First-principles data

bismuth chloride BiCl3 (space group R3m, No. 160) by HSE -> computed smallest direct band-gap energy Eg,dir 4.99 eV
sodium lithium cadmium oxide NaLiCdO2 (space group P3m1, No. 156) by HSE -> computed smallest direct band-gap energy Eg,dir 2.64 eV
NaBaBS3 (space group C2/m, No. 12) by r²SCAN+rVV10 -> computed smallest direct band-gap energy Eg,dir 2.81 eV
Ag3MoO3F3 (space group R3, No. 146) by HSE -> computed smallest direct band-gap energy Eg,dir 3.64 eV
SbSBr (space group Pnma) by HSE -> computed smallest direct band-gap energy Eg,dir 2.57 eV; vs measured: band gap = 2.22 eV (SbSI type)
Rb4U3O8(AsO4)2 (space group P21/m) by HSE -> computed smallest direct band-gap energy Eg,dir 4.05 eV
SbTeBr (space group Pnma, No. 62) by HSE -> computed smallest direct band-gap energy Eg,dir 1.60 eV, computed band gap in the presence of spin-orbit coupling 1.21 eV
Cu(CO3)(OH) (space group P6_3/m, No. 176) by HSE -> computed smallest direct band-gap energy Eg,dir 1.58 eV
B3 AlAs by HSE -> computed smallest direct band-gap energy Eg,dir 2.87 eV; vs measured: smallest direct gap = 3.03 eV (zincblende, 300 K, excitonic gap, photoluminescence)
La3Ga5ZrO14 (space group P321) by HSE -> computed smallest direct band-gap energy Eg,dir 5.64 eV
thallium strontium fluoride TlSrF5 (space group C2/c, No. 15) by HSE -> computed smallest direct band-gap energy Eg,dir 4.94 eV
barium bismuth oxide BaBi2O6 (space group P-31m, No. 162) by HSE -> computed smallest direct band-gap energy Eg,dir 2.89 eV; vs measured: band gap = 2.6 eV (powder, 295 K, diffuse reflectance)